Computed values

Q: What does r2SCAN meta-GGA give for gallium arsenide [P63/mmc]?
A: The mean atomic volume is 19.1 Å^3/atom.
When GaAs (F-43m) is measured, the volume is 22.59 Å³/atom (diffraction).

Q: What does GGA-PBEsol give for Sr2CuCrO3S [Pmmn] (spins parallel)?
A: The mean atomic volume is 14.3 Å^3/atom.

Task: estimate the HSE06 hybrid DFT result for Mg2RuH6 [Fm-3m] (at 12 GPa).
Answer: mean atomic volume 7.0 Å^3/atom

Task: estimate the PET-OMat-S+D3(BJ) (machine-learned potential) result for C6H6BIO2 [P-1] (at 0.5 GPa).
Answer: mean atomic volume 11.1 Å^3/atom
In the lab, C6H6BIO2 (P-1) at ambient pressure shows a volume of 12.37 Å³/atom (193 K, diffraction).